Computed values

Within r²SCAN+U, alpha-Co2SiO4 is found to have a maximum atomic magnetic moment μ_max of 2.62 μB, a μ_0M_s of 0.00 T and a magnetic energy difference ΔE = E_other − EFM (lowest-energy other order) of -11 meV per magnetic atom. As measured, it has an ordered moment of 3.3 μB (orthorhombic, for Co, 4.2 K).
Ti4NbIn3 (I4/mmm, No. 139) was studied in r2SCAN, where its mass density equals 7.08 g/cc, its decomposition energy (negative if stable) equals 6 meV atom⁻¹, its cohesive energy per atom equals 4.28 eV/atom and its N(EF) equals 0.48 per eV per atom.
NiSnSb2 (Immm, No. 71) was studied in r2SCAN, where its formation energy per atom equals -0.10 eV/atom.
Within r2SCAN, Mn7Fe (Fm-3m, No. 225) is found to have a formation energy per atom of 0.06 eV/atom.
Within HSE06, Ca3LaCr2Ti2O12 (P1) is found to have a theoretical Eg of 1.95 eV.
Sc3FeAl3Ge2 (P-62m, No. 189) was studied in r²SCAN+DMFT at 600 K with a fixed double counting, where its relative DMFT spectral weight of the magnetic ions at the poorer gap edge (taken as 0 for no gap or a gap set by a wide band) equals 0.00 %.
FeIr8 (I4/mmm, No. 139) was studied in r2SCAN, where its total magnetic moment per atom equals 0.20 μ_B/atom.
Within r2SCAN, hexagonal CuS is found to have an atomic volume of 16.8 Å3/atom. When it is measured, the volume is 17.01 Å³/atom (diffraction).
Ba3Zr2S7 (I4/mmm) was studied in r²SCAN+rVV10, where its bulk modulus B equals 67 GPa.
Within r2SCAN, Li6FeH8 (Fm-3m) is found to have a total magnetic moment per atom of 0.00 μ_B/atom.
Within r2SCAN, the V2MnSi6 (131) surface (C222, No. 21) is found to have a surface energy σ of 1.82 J/m².
Within r2SCAN, the Zn3MnS4 (11-20) surface (P3m1, No. 156) is found to have an ionization potential (IP) of 6.06 eV.
Sn2Te3 (R-3m, No. 166) was studied in optB86b-vdW, where its theoretical Eg equals 0.00 eV.
α-PbO2-type MgH2 was studied in r2SCAN, where its mass density equals 1.48 g/cc, its decomposition energy (negative if stable) equals -263 meV atom⁻¹ and its cohesive energy per atom equals 2.39 eV/atom. When MgH2 (P42/mnm) is measured, the cohesive energy is 658.3 kJ/mol (298 K). When MgH2 (rutile, P42/mnm) is measured, the density is 1.419 g/cm³ (X-ray).
Pb8Te (I4/mmm) was studied in r2SCAN, where its formation energy per atom equals -0.01 eV/atom.
Rb2K(CO3)F (C2, No. 5) was studied in r2SCAN, where its bulk modulus B equals 30 GPa.
double perovskite Ba2MnWO6 was studied in r²SCAN+U, where its net magnetic moment per magnetic atom with unconstrained spin directions equals 0.00 μB.
Ca2PbSiN4 (I-42m, No. 121) was studied in r2SCAN, where its formation energy per atom equals -0.59 eV/atom.
Within r²SCAN+U, Mn2Sn3O8 (C2/m, No. 12) is found to have a mass density of 5.83 g/cc and a decomposition energy (negative if stable) of 57 meV atom⁻¹.
Tl2Pt2O7 (Fd-3m) was studied in r2SCAN, where its formation energy per atom equals -0.85 eV/atom.
Within r²SCAN+rVV10, chalcopyrite MgGeP2 is found to have a mass density of 3.01 g/cc, a decomposition energy (negative if stable) of 11 meV atom⁻¹ and a cohesive energy per atom of 3.63 eV/atom. Experiment gives MgGeP2 (sphalerite, F-43m) a density of 2.92 g/cm³ (298 K, X-ray).
Within HSE06, SiTe (Cmc21, No. 36) is found to have a theoretical Eg of 0.99 eV. Experimentally, SiTe (amorphous) has an optical gap of 1.24 eV (mobility edge to mobility edge transition, pump-probe reflectivity).
Within r2SCAN, the ScAuSi (0001) surface (P-6m2, No. 187) is found to have a surface energy σ of 1.40 J/m².
MgAs2 (I4122, No. 98) was studied in r2SCAN (remark: the crystal is unstable), where its reaction energy for release of solid As equals -0.04 eV per As atom.
Within r2SCAN, LiSiBO4 (I-4, No. 82) is found to have an atomic volume of 9.4 Å3/atom. Experiment gives LiSiBO4 (I-4) a volume of 9.29 Å³/atom (diffraction).
NdTh5 (P4/mmm, No. 123) was studied in r2SCAN, where its modulus of rigidity (G) equals 35 GPa and its E equals 85 GPa.
PbO (P4/nmm, No. 129) was studied in diffusion Monte Carlo on cohesion (with LDA's fixed nodes), where its DMC cohesive energy equals 4.17 eV/atom. As measured, PbO (P4/nmm) has a cohesive energy of 3.4214 eV per atom (red, 0 K).
The (30-1) surface of Zn2Ge2AsP3 (C2) was studied in r2SCAN, where its surface energy σ equals 0.87 J/m².
AgGaO2 (Pna21) was studied in r2SCAN, where its bulk modulus B equals 113 GPa. Experimentally, AgGaO2 (3-layer polytype, R-3m) has a bulk modulus of 169 GPa (powder, synchrotron XRD to 9.7 GPa).
Within r²SCAN+U, Li4Mn2Si3O10 (C2/c, No. 15) is found to have a total magnetic moment per atom of 0.00 μ_B/atom.
BaBeSiO4 (Cm, No. 8) was studied in AFQMC on cohesion (against r²SCAN), where its ΔE_coh (AFQMC − DFT) equals -0.05 eV/atom.
LiCrVO4 (Imma) was studied in HSE06, where its theoretical Eg equals 2.47 eV.